{"compound": "rhombohedral Fe2Ni2Al", "space_group": "R-3m", "method": "r²SCAN", "min. optical phonon freq. at Γ (imag. as negative) [1/cm]": 182.2}
{"compound": "MoSi2-type Ti2Pd", "space_group": "I4/mmm", "system": "+1.5% biaxial strain parallel to (110), zero out-of-plane strain", "method": "PET-MAD-S 1.6 (machine-learned potential)", "min. optical phonon freq. at Γ (imag. as negative) [1/cm]": 149.7}
{"compound": "tetragonal Bi3O4I", "space_group": "P4/mmm", "method": "PBEsol", "min. optical phonon freq. at Γ (imag. as negative) [1/cm]": 56.18, "average high-frequency dielectric constant": 7.652, "zero-frequency electronic refractive index (directional average)": 2.766, "optical anisotropy Δn (ne − no)": -0.240}
{"compound": "tetragonal Li2TlAsTe4", "space_group": "I-42m", "method": "HSE06", "calculated band gap Eg [eV]": 0.63}
{"compound": "rhombohedral MgPb3SnS5", "space_group": "R3m", "system": "uniaxial strain ε = -1.2% along [0001]", "method": "PBEsol", "remark": "doubtful: the gap is so narrow that the bands may be crossed or inverted", "calculated band gap Eg [eV]": 0.05}
{"compound": "monoclinic antimony telluride", "space_group": "C2/m", "method": "rVV10", "average volume per atom [Å3/atom]": 34.2, "expt.": "Sb2Te3 (R-3m): volume 31.24 Å³/atom (diffraction)"}
{"compound": "Cu2ZnGeTe4", "space_group": "I-42m", "method": "PBEsol", "remark": "without LO-TO splitting", "top zone-centre optical mode [1/cm]": 220}
{"compound": "cubic Pb2AlNbO6", "space_group": "Fm-3m", "method": "N12-SX", "electron effective mass [mₑ]": 0.59}
{"compound": "Ca2La4In2SO", "space_group": "I4/mmm", "method": "HSE06", "calculated band gap Eg [eV]": 0.00}
{"compound": "tetragonal Ga2Se2Te", "space_group": "I41md", "system": "(110) plane strained biaxially by -3%", "method": "HSE06", "min. optical phonon freq. at Γ (imag. as negative) [1/cm]": 43.61}
{"compound": "tetragonal Hf2ZrAgN", "space_group": "P4/mmm", "method": "PET-OMat-S (machine-learned potential)", "min. optical phonon freq. at Γ (imag. as negative) [1/cm]": 103.6}
{"compound": "tetragonal LiMg2GaS4", "space_group": "I-42m", "method": "SevenNet-0 (machine-learned potential)", "isotropic shear modulus μ (Hill approximation) [GPa]": 20.40, "E_VRH [GPa]": 53.36, "elastic stiffness c11 [GPa]": 62.47, "elastic stiffness c12 [GPa]": 35.21, "elastic stiffness c13 [GPa]": 39.50, "elastic stiffness c33 [GPa]": 64.17}
{"compound": "cubic KAg3ZrSe4", "space_group": "P-43m", "method": "evGW@r2SCAN", "calculated band gap Eg [eV]": 2.45}
{"compound": "GaAl2BP4", "space_group": "P3m1", "method": "PBEsol", "min. optical phonon freq. at Γ (imag. as negative) [1/cm]": 72.12}
{"compound": "monoclinic CaPb2BrCl5", "space_group": "Cm", "method": "rVV10", "direction-averaged hole mass mh (harmonic mean) [mₑ]": 2.227, "isotropic shear modulus μ (Hill approximation) [GPa]": 9.10, "E_VRH [GPa]": 24.18, "maximum phonon frequency at Γ (simulation cell) [1/cm]": 239.2, "energy relative to the composition-weighted average of CaPb2Br6 and CaPb2Cl6 in their C2/m forms [meV/atom]": 1.697, "Poisson's ratio νH in the Hill approximation": 0.329}
{"compound": "tetragonal LaCu2B2C", "space_group": "I4/mmm", "method": "PBEsol", "formation energy from the elements [eV/atom]": -0.24}